Computed values

A (100) slab of C2Nb2Zr [Immm, #71] (4.8 Å slab) was studied in HSEsol, where its calculated energy band gap equals 0.00 eV.
Within hybrid DFT (HSE06), a (010) slab of Ga2Ir3La3 [Cmcm, #63] (11.8 Å slab) is found to have a calculated energy band gap of 0.00 eV.
Within hybrid DFT (HSE06), CdPb4S2SeTe2 [C2/m, #12] is found to have a calculated energy band gap of 1.09 eV.
A (110) slab of ordered Ga0.2Al0.8N [I4/m, #87] (18.3 Å slab) was studied in DFT (LDA), where its calculated energy band gap equals 2.58 eV.
Within hybrid DFT (HSE06), Al3AsBP3 [Pmm2, #25] is found to have a calculated energy band gap of 1.31 eV.
A (110) slab of CoNi2Sn4 [C2/m, #12] (3.8 Å slab) was studied in DFT (r2SCAN), where its calculated energy band gap equals 0.00 eV.
Within hybrid DFT (HSE06), a (100) slab of CoFeMn2 [I4/mmm, #139] (3.4 Å slab) is found to have a calculated energy band gap of 0.00 eV.
Within hybrid DFT (HSE06), the (010) surface of lithium azide (LiN3) [C2/m] (6.6 Å film) is found to have a calculated energy band gap of 5.57 eV.
Within hybrid DFT (HSE06), a (110) slab of Ir4Zn5 [I4/mmm, #139] (22.5 Å slab) is found to have a calculated energy band gap of 0.00 eV.
Within TPSS, Cs4OBr2 [I4/mmm] is found to have a calculated energy band gap of 1.10 eV.
A (100) slab of Br3CsCu [I4/mmm, #139] (3.7 Å slab) was studied in hybrid DFT (HSE06), where its calculated energy band gap equals 0.71 eV. Experimentally, bulk Br3CsCu (orthorhombic, face-sharing octahedral dimers, C2221) has a band gap of 1.8 eV (powder, 300 K, diffuse reflectance UV-Vis).
MgCd3ZnS3Se2 [Cm] was studied in DFT (LDA), where its calculated energy band gap equals 0.94 eV.
Within DFT-PBEsol, ordered Y2HfAs1.5P1.5 [Cm, #8] is found to have a calculated energy band gap of 0.00 eV.
Cu2AgSn3Sb3 [R3] was studied in r²SCAN+rVV10, where its calculated energy band gap equals 0.00 eV.
A (100) slab of BaO3Pd [C2/m, #12] (14.6 Å slab) was studied in hybrid DFT (HSE06), where its calculated energy band gap equals 3.25 eV.
Within hybrid DFT (HSE06), a (110) film of PtPdCu2 (about 8 Å thick, with Mg for the outermost Cu) is found to have a calculated energy band gap of 0.00 eV.